First-principles data

## Nb2ZrN3 (space group P-3m1)
PET-OMAD-S (machine-learned potential) results
volume: 10.9 Å³/atom

## ordered Hf0.5Ti0.5Si2 (space group Amm2)
PBEsol results
volume: 14.9 Å³/atom

## LiAsO3 (space group R-3c), under biaxial strain of +1.5% in the (0001) plane, other dimensions fixed
PBEsol results
electron effective mass m*: 0.42 m₀

## Ni3Au (space group Pm-3m)
r2SCAN results
elastic Debye temperature θD: 344.7 K

## ordered Ta0.5Nb0.5Mn2 (space group F-43m)
SevenNet-0 (machine-learned potential) results
remark: without LO-TO splitting
top zone-centre optical mode: 280 cm^-1

## WN2 (space group P6_3/mmc)
r2SCAN results
volume: 9.5 Å³/atom
expt.: WN2 (R-3m): volume = 13.18 Å³/atom (diffraction)

## B2 AgMg, at 16 GPa
EAM (force field) results
volume: 16.9 Å³/atom
expt.: AgMg (Pm-3m) at ambient pressure: volume = 18.16 Å³/atom (diffraction)

## FeSe, atomically thin sheet
r2SCAN results
remark: doubtful
E_vac − EF: 4.52 eV

## Fe4Zr3Sb2 (space group P-62m), uniaxial strain ∥ [11-20]: +1.5%
PBEsol results
remark: doubtful: the average over energy may be far from the value at the Fermi level itself, and can even change the other way
DOS near EF (about ±0.2 eV): 0.812 states/eV per atom

## α-B (space group R-3m), -2.4% biaxial strain in the (10-10) plane
PBEsol results
hole effective mass mh* harmonically averaged over directions: 0.272 m₀
E_strain: 15.59 meV per atom
direction-averaged in-plane stress σip (positive for tension): -15.09 GPa
expt.: unstrained B (β-rhombohedral, R-3m): hole mass = 1.8 m_e

## PtIr2NiSi4 (space group Pm)
r2SCAN+rVV10 results
DOS near EF (about ±0.2 eV): 0.153 states/eV per atom

## Si3C5, sheet, +1.6% biaxial strain in its plane
PBEsol results
remark: doubtful
EA: 4.21 eV

## Ni8La3Si6 (space group Fmmm)
PBE results
ΔHf: -0.68 eV/atom

## Fe2PrGe2 (space group I4/mmm), under +2.25% shear between [100] and [001]
PBEsol results
average nearest-neighbor distance ⟨dNN⟩: 2.467 angstrom
minimum first-shell distance around Fe: 2.305 angstrom
longest Fe bond length in the first coordination shell: 2.319 angstrom

## wurtzite SiC, initial structure: wurtzite
PBE results
calculated energy band gap: 2.28 eV
expt.: band gap = 3.2 eV (2H)

## B2 ZrRu (space group Pm-3m)
PBEsol results
DOS near EF (about ±0.2 eV): 0.309 states/eV per atom
mean Fermi velocity ⟨vF⟩: 6.137 10⁵ m/s